Simulation summary

Within HSE, KGa3 (I-4m2) is found to have a theoretical least direct gap of 0.68 eV and a theoretical band gap with spin-orbit coupling of 0.53 eV.

IrVI6 (P-31m) was studied in HSE, where its theoretical least direct gap equals 1.81 eV and its theoretical band gap with spin-orbit coupling equals 1.71 eV.

Within HSE, LiAl5S8 (P-42m) is found to have a theoretical least direct gap of 3.68 eV.

FeSi-type ruthenium monosilicide was studied in HSE, where its theoretical least direct gap equals 0.83 eV. Measurements on it find a band gap of 0.26 eV (electrical transport).

Li4CdO3 (Imm2) was studied in HSE, where its theoretical least direct gap equals 3.36 eV.

Within HSE, Bi3InSe6 (Pm) is found to have a theoretical least direct gap of 1.31 eV.

Within r²SCAN+U, K4CoMo3O12 (P-1) is found to have a theoretical least direct gap of 3.42 eV.

Within HSE, Rb3(CO3)F (R-3c) is found to have a theoretical least direct gap of 5.39 eV.

Within HSE, Rb2SnAs2Se6 (P-3) is found to have a theoretical least direct gap of 1.40 eV.

Within HSE, YAlSe3 (Pm) is found to have a theoretical least direct gap of 2.48 eV.

cubic antiperovskite Ca3PN was studied in HSE, where its theoretical least direct gap equals 1.63 eV.

Al2CS (I-42d) was studied in r²SCAN, where its theoretical least direct gap equals 2.07 eV.

Tl2BiSbTe4 (R-3m) was studied in HSE, where its theoretical least direct gap equals 0.49 eV.

spinel magnesium orthogermanate was studied in r²SCANh, where its theoretical least direct gap equals 5.15 eV, its density equals 4.42 g/cm³ and its energy above competing phases equals -20 meV/atom. Experimentally, Mg2GeO4 (Fd-3m) has a density of 4.389 g/cm³ (spinel, single crystal, 298 K). Experimentally, Mg2GeO4 (spinel, Fd-3m) has an optical gap of 5.1 eV (film, spectroscopic ellipsometry).

Within HSE, B6P (boron subphosphide) (R-3m) is found to have a theoretical least direct gap of 3.49 eV.

Within HSE, YAG (yttrium aluminium garnet) (Ia-3d) is found to have a theoretical least direct gap of 6.29 eV, a density of 4.57 g/cm³ and an energy above competing phases of -26 meV/atom. Measurements on it find an optical gap of 6.2 eV (garnet, approximate, ultraviolet absorption) and a density of 4.55 g/cm³ (garnet, specific gravity).

Within HSE, Li2Ga7 (Cm) is found to have a theoretical least direct gap of 0.89 eV and a theoretical band gap with spin-orbit coupling of 0.30 eV.

Within HSE, Na3Ca3AlAs4 (P63mc) is found to have a theoretical least direct gap of 1.60 eV, a density of 3.10 g/cm³ and an energy above competing phases of -32 meV/atom.

BaS4O13 (C2/c) was studied in HSE, where its theoretical least direct gap equals 7.05 eV.

wurtzite gallium monoarsenide was studied in HSE, where its theoretical least direct gap equals 1.35 eV and its theoretical band gap with spin-orbit coupling equals 1.23 eV. Experiment gives GaAs (phase not stated) a band gap of 1.43 eV (low-temperature grown). Experiment gives GaAs (zincblende, F-43m) a band gap of 1.42 eV (297 K, earlier measurement quoted from literature).

Within HSE, Ca4AsI5 (C2/m) is found to have a theoretical least direct gap of 2.83 eV.

Within HSE, C2N2 (oxalonitrile) (Pbca) is found to have a theoretical least direct gap of 6.23 eV.

Sn2SeS (Pmc21) was studied in HSE, where its theoretical least direct gap equals 1.38 eV and its theoretical band gap with spin-orbit coupling equals 0.86 eV.

InGaAl2O6 (C2/c) was studied in HSE, where its theoretical least direct gap equals 3.54 eV.

Within HSE, RbHo2Cu3S5 (Cmcm) (remark: 4f levels left out) is found to have a theoretical least direct gap of 2.51 eV.

KTaOCl4 (C2) was studied in HSE, where its theoretical least direct gap equals 4.37 eV and its theoretical band gap with spin-orbit coupling equals 4.27 eV.

Within HSE, Cs2Te2 (Pbam) is found to have a theoretical least direct gap of 1.92 eV.

Zn3MoN4 (Pmn21) was studied in HSE, where its theoretical least direct gap equals 3.56 eV.

Within HSE, alpha-ZrNI (Pmmn) is found to have a theoretical least direct gap of 2.19 eV and a theoretical band gap with spin-orbit coupling of 2.02 eV.

Li4CaSb2 (R-3m) was studied in HSE, where its theoretical least direct gap equals 2.19 eV.

Within HSE, RbMgBO3 (P213) is found to have a theoretical least direct gap of 6.34 eV.

Within HSE, Hg3BeTe4 (P-43m) is found to have a theoretical least direct gap of 0.93 eV.